DFT results

With LDA, we obtain for S (space group C2/c) (at 8 GPa) a calculated minimum direct band gap of 1.699 eV.
With LDA, we obtain for Sr2Pt3AuGa4 (space group P-4m2) a calculated bandgap energy of 0.00 eV.
Experiment gives C4O2S4 (P21/c) a = 3.932, b = 10.886, c = 8.3 Å (on the paper's own axes). Calculations on C4O2S4 (space group P2_1/c) with HSE06+D3 yield an a of 4.047 angstrom, a unit cell dimension b of 10.91 angstrom, a unit-cell edge length c of 8.451 angstrom, a crystal density of 1.922 g/cm3, an average nearest-neighbor distance of 1.443 angstrom and a β (conventional cell) of 105.4 deg.
With r²SCAN, we obtain for NiCd6 (space group R-3m) a volume of 19.3 Å^3/atom.
Experiment gives Mg2GeO4 (Fd-3m) at ambient pressure a volume of 10.01 Å³/atom (diffraction). With r2SCAN+D3(BJ), we obtain for spinel Mg2GeO4 (at 10 GPa) a volume of 9.4 Å^3/atom.
Calculations on Tl2ZnF4 (space group I4/mmm) with r²SCAN yield an electron band mass of 0.46 m₀.
Calculations on MnFe7 (space group Im-3m) with PBEsol yield an elastic tensor component C44 of 148.3 GPa, a maximum site-projected spin moment of 2.119 Bohr magnetons, an isotropic Poisson ratio (VRH) of 0.308, a longitudinal acoustic velocity (polycrystalline average) of 6.660 km s⁻¹, a polycrystalline shear wave velocity of 3.511 km s⁻¹ and a Debye temperature Θ_D from the average sound velocity of 528.9 K.
With r²SCAN, we obtain for Sn2MgO3 (space group Pmn21) (+1% biaxial strain in the (001) plane) a longest Mg–X distance (X = first-shell neighbor) of 1.926 angstrom and a strain perpendicular to the (001) plane of -0.791 %.
Calculations on Ca4H6BrCl (space group C2/m) (uniaxial ε_[010] = +3%, ε_⊥ = 0) with PBEsol (remark: doubtful) yield an electron band mass of 0.58 m₀.
With PBEsol, we obtain for trirutile CoTa2O6 a magnetic moment of 0.33 μ_B/atom.
Calculations on Ca2SnO4 (space group Pbam) with HSE06+BSE yield a refractive index n at 589 nm with electron-hole interaction of 2.028.
Calculations on ZrNbGa (space group I4/mmm) (+1% [110] uniaxial strain) with r²SCAN yield a density of states within about 0.2 eV of the Fermi energy of 0.815 states/eV per atom, a strain energy of 1.300 meV atom⁻¹ and a uniaxial tensile stress (negative in compression) of 2.501 GPa.